Formula	Space group	System	experiment	Method	Cell volume per atom [Å3/atom]
LaPtI	P-3m1, No. 164	biaxial ε_∥ = +0.75%, (0001) plane	-	rev-vdW-DF2	33.3
rock-salt calcium oxide	-	-	volume = 13.97 Å³/atom (293 K, diffraction)	r2SCAN meta-GGA	13.8
Al2Se2Te	I4_1md, No. 109	-	-	DFT (PBEsol)	27.9
Pb3CdSe4	R-3m, No. 166	-	-	SOGGA11	27.1
SrCuPdGa2	I-4m2	-	-	DFT (PBEsol)	19.2
Ni3AgN	Pm-3m, No. 221	-	-	r2SCAN meta-GGA	10.9
RbPBr6	C2/m, No. 12	-	-	r2SCAN meta-GGA	34.7
AlTe (aluminum monotelluride)	R3m, No. 160	at 2 GPa	-	r²SCAN+rVV10	29.3
ScAt3	Cmcm	-	-	r²SCAN+D3(BJ)	40.6
PbBiVO5	P-1, No. 2	-	-	DFT (PBEsol)	15.7
BaZnGa2Al	I-4m2, No. 119	-2% uniaxial strain parallel to [001]	-	DFT (PBEsol)	21.3
Hf2NbGe	P4/mmm, No. 123	-	-	r2SCAN meta-GGA	18.9